DFT results

Within r2SCAN meta-GGA, substitutional S on the Se site (S_Se) (site 2 of 3) in HgZn2Se3 (Cc, #9) (1 in every 18 substituted) is found to have a ΔE_sub of -0.1 eV. Within WC, Mg6Ga5N (R-3c, #167) is found to have a mean density of states in a window of roughly ±0.4 eV centred on EF of 0.272 states/eV per atom. The (001) surface plane of Rh2Pt3 (I4/mmm, #139) (film 9.7 angstroms in thickness) was studied in vdW-DF2, where its WF equals 5.9 eV. Within r2SCAN meta-GGA, a neutral Mo vacancy (V_Mo) in MoCoP (Pnma, #62) (24 atoms per supercell, pure elements as reference) is found to have an E_f of 0.9 eV. Within r2SCAN meta-GGA, the (010) surface plane of CuGe2As3 (Imm2, #44) (film 5.9 angstroms in thickness) is found to have a surface energy per unit area of 0.7 J m-2. The (001) surface plane of Pt (film 9.8 angstroms in thickness) was studied in r2SCAN meta-GGA, where its mean density of states in a window of roughly ±0.2 eV centred on EF equals 1.680 states/eV per atom. Within r2SCAN meta-GGA, a neutral Nb-on-Pd antisite defect (Nb_Pd) (site 2 of 5) in NbPd14Au (P4/mmm, #123) (32 atoms per supercell, pure elements as reference) is found to have an E_f of -1.3 eV. Within r2SCAN meta-GGA, the (010) surface plane of Ag3BrI2 (Imm2, #44) (film 6.7 angstroms in thickness) is found to have a surface energy per unit area of 0.1 J m-2. Within rev-vdW-DF2, the (100) surface plane of Ca2Pd2Bi (P4/mbm, #127) (film 11.6 angstroms in thickness) is found to have a WF of 3.2 eV. Within DFT (PBEsol), the (001) surface plane of MnSbTe (P21/c, #14) (film 5.9 angstroms in thickness) is found to have a mean density of states in a window of roughly ±0.2 eV centred on EF of 0.524 states/eV per atom, a spin polarisation in the vicinity of the Fermi level of -1.28 % and a maximum local spin moment of 2.918 μ_B. Within r2SCAN meta-GGA, the (11-20) surface of Ga5N2P2Sb (R3m) (5.5 Å film) is found to have an IP of 4.7 eV. A neutral vanadium vacancy (Vac_V) (next to 3 S and 3 Se) in WVS3Se (P3m1, #156) (36 atoms/cell) was studied in GAM, where its maximum local spin moment equals 1.015 μ_B. Within rev-vdW-DF2, the (111) surface plane of vacancy-ordered double perovskite Rb2PdI6 (film 19.1 angstroms in thickness) is found to have a computed band gap of 0.0 eV. The (001) surface of Ba2Pb (Pnma) (5.3 Å film) was studied in r²SCAN+rVV10, where its surface energy per unit area equals 0.6 J m-2. The (010) surface plane of ordered AlP0.8As0.2 (Cm, #8) (film 3.9 angstroms in thickness) was studied in TM, where its computed band gap equals 2.3 eV. Within EAM (force field), Au5Al (P-62m) is found to have a Hill shear modulus of 26.59 GPa, a Young's modulus E in the Hill approximation of 75.12 GPa, an elastic constant C11 of 186.5 GPa, an elastic constant C12 of 132.9 GPa, an elastic constant C13 of 111.1 GPa and an elastic constant C33 of 204.5 GPa. Ga3N2P (R3, #146) was studied in r2SCAN meta-GGA, where its computed widest band gap in the vicinity of the Fermi level equals 0.502 eV and its computed energy separation between the highest filled and lowest empty states equals 0.502 eV. The (100) surface of BaCaCdSb2 (Cmc21) (4.7 Å film) was studied in HSE06 hybrid DFT, where its computed band gap equals 1.3 eV. Within r2SCAN meta-GGA, cubic HgF2 is found to have a computed band gap of 1.5 eV. IrPt4Ni5 (P4/mmm, #123) was studied in TASK, where its mean density of states in a window of roughly ±0.4 eV centred on EF equals 1.093 states/eV per atom, its spin polarisation in the vicinity of the Fermi level equals -53.25 % and its maximum local spin moment equals 0.971 μ_B. Within DFT (PBEsol), the (11-20) surface of Ru2Rh2Co3 (R3m) (5.2 Å film) is found to have a surface energy per unit area of 2.8 J m-2. The (001) surface plane of Ir2Rh (Immm, #71) (film 8.1 angstroms in thickness) was studied in DFT-LDA, where its mean density of states in a window of roughly ±0.2 eV centred on EF equals 1.383 states/eV per atom. Within r²SCAN+rVV10, ordered W0.5Mo0.5SeTe (Pmm2, #25) is found to have a computed widest band gap in the vicinity of the Fermi level of 0.859 eV and a computed energy separation between the highest filled and lowest empty states of 0.859 eV. Within DFT (PBEsol), Au5Cu7 (C2/m, #12) is found to have a mean density of states in a window of roughly ±0.4 eV centred on EF of 0.290 states/eV per atom. The (100) surface of MgGa2GeN4 (I-42m) (4.6 Å film) was studied in PBEsol+D3, where its WF equals 5.5 eV. Within r2SCAN meta-GGA, the (110) surface plane of Rh4PtGa5 (P4/mmm, #123) (film 6.2 angstroms in thickness) is found to have an average nearest-neighbor distance ⟨dNN⟩ of 2.574 Å, a slab thickness between the outermost nuclei of 4.598 Å and a shortest interatomic contact of 2.496 Å. Substitutional Ga on the In site (Ga_In) (14-fold site) in Ca4MgIn3 (R-3m, #166) (1 in every 12 substituted) was studied in SevenNet-l3i5 (machine-learned potential), where its ΔE_sub equals 0.2 eV. Within HSEsol, the (010) surface plane of Nb5Al (Cmmm, #65) (film 6.8 angstroms in thickness) (remark: doubtful: it includes the strain energy of another functional's geometry) is found to have a surface energy per unit area of 2.9 J m-2. The (010) surface plane of ordered In0.2Ga0.8As (Cm, #8) (film 6.1 angstroms in thickness) was studied in HSE06 hybrid DFT, where its conduction band minimum below the vacuum level equals 4.5 eV. Pd2CuIn4 (R-3m) was studied in SevenNet-l3i5 (machine-learned potential), where its volume per atom equals 21 Å3/atom. The (100) surface plane of ordered InP0.5As0.5 (Pca21, #29) (film 10.9 angstroms in thickness) was studied in r²SCAN+rVV10, where its conduction band minimum below the vacuum level equals 4.4 eV. Within HSE06 hybrid DFT, substitutional Hg on the Zn site (Hg_Zn) in stannite-type Cu2ZnGeSe4 (1 in every 4 substituted) is found to have a computed widest band gap in the vicinity of the Fermi level of 0.804 eV and a computed energy separation between the highest filled and lowest empty states of 0.804 eV. When undoped Cu2ZnGeSe4 (I-4) is measured, the band gap is 1.38 eV (powder, diffuse reflectance).